DFT results

PBE gives the holmium vanadium germanide HoVGe [No. 62] a formation energy of -0.50 eV per atom.
PBE0 gives LiFePO4 (lithium iron phosphate) [No. 43] a largest spin moment on one atom of 3.694 μB. As measured, LiFePO4 (olivine, Pnma) has an ordered moment of 3.8 μB (for Fe, neutron diffraction).
PBE gives N4 O1 S1 Ti4 [No. 8] a volume of 17.2 Å³ per atom.
r²SCAN gives C1 O4 Sn1 [No. 12] (remark: doubtful: it includes the strain energy of another functional's geometry) a formation energy of -1.13 eV per atom.
r²SCAN gives Sn3Sb4 [Fd-3m] (at 3 GPa) a calculated band gap of 0.00 eV.
r²SCAN gives the yttrium scandium indium nitride YSc5In2N8 [No. 160] (+1.5% [11-20] uniaxial strain) a volume of 12.2 Å³ per atom.
PBE gives Cd3 S2 Se3 Te1 Zn3 [No. 157] a mean electron effective mass of 0.09 electron masses.
r²SCAN predicts that 3R beta-CuCNS [R3m] has a calculated smallest direct gap of 2.812 eV. As measured, CuCNS (rhombohedral beta-CuCNS, R3m) has a smallest direct gap of 3.84 eV (film, UV-vis absorption).
LDA predicts that SnGe [F-43m] has a volume of 27.6 Å³ per atom.
PBE+U predicts that Ca7CoPt2O12 [C2] has a net magnetic moment of 0.14 μB per atom.
LDA predicts that Pb2ZrTiO6 [P4/mmm] (remark: without LO-TO splitting) has a highest zone-center phonon frequency of 776 cm⁻¹.
PET-OMat-S (machine-learned potential) gives NiAs-type scandium monotelluride [No. 194] ((0001)-plane biaxial strain: +3%, cell clamped out of plane) a lowest optical phonon at the zone centre (negative if imaginary) of 104.8 cm⁻¹.
PBEsol gives HfSiO4 [P-6m2] a volume of 23.0 Å³ per atom. As measured, HfSiO4 (I41/amd) has a volume of 10.73 Å³/atom (diffraction).
PBE gives 8H-zinc sulfide [No. 186] (+1% [0001] uniaxial strain) an energy relative to the unstrained cell of 0.648 meV/atom and a uniaxial stress, positive in tension of 1.147 GPa.
PBE+D3(BJ) predicts that Cl1 P1 W1 [No. 187] has a formation energy of -0.01 eV per atom.
RPBE predicts that the tin carbide Sn3C [No. 156] has a density of states at the Fermi level of 0.546 states/eV per atom.
PET-OMAD-S (machine-learned potential) predicts that ordered Zr0.5Ti0.5N [No. 187] ((0001) in-plane biaxial strain of -1.5%) (remark: without LO-TO splitting) has a highest zone-center phonon frequency of 680 cm⁻¹.
PBEsol gives MoSnS4 [Cmmm] (at 3 GPa) a volume of 20.1 Å³ per atom.
PBE+U predicts that Ca2 Cr2 Ge1 O7 [No. 113] has a calculated gap between filled and empty bands at the mesh's k-points, which can be wider than the band gap (0 if under 0.1 eV) of 1.19 eV.
PET-OMat-S (machine-learned potential) gives Mn2CoPtNi4 intermetallic [No. 25] (remark: without LO-TO splitting) a highest zone-center phonon frequency of 269 cm⁻¹.
r²SCAN gives ordered Cd0.25Hg0.25Zn0.5S [No. 156] (P3m1 ordered phase, 10% dissimilar pairs) an energy relative to the P3m1 order with 20% unlike pairs of 0.176 meV/atom.
PBEsol predicts that δ-AuSn [P63/mmc] has a density of states within about 0.2 eV of the Fermi level of 0.334 states/eV per atom and a mean Fermi velocity of 11.32 10⁵ m/s.
PET-OMat-S (machine-learned potential) predicts that 6H-silicon carbide ((11-20) in-plane biaxial strain of +2.4%) has a volume of 10.9 Å³ per atom. Experimentally, unstrained SiC (6-layer polytype, P63mc) has a volume of 10.36 Å³/atom (diffraction).
PBE+rVV10L predicts that Cl1 N1 Zn2 [No. 156] has a volume of 17.0 Å³ per atom.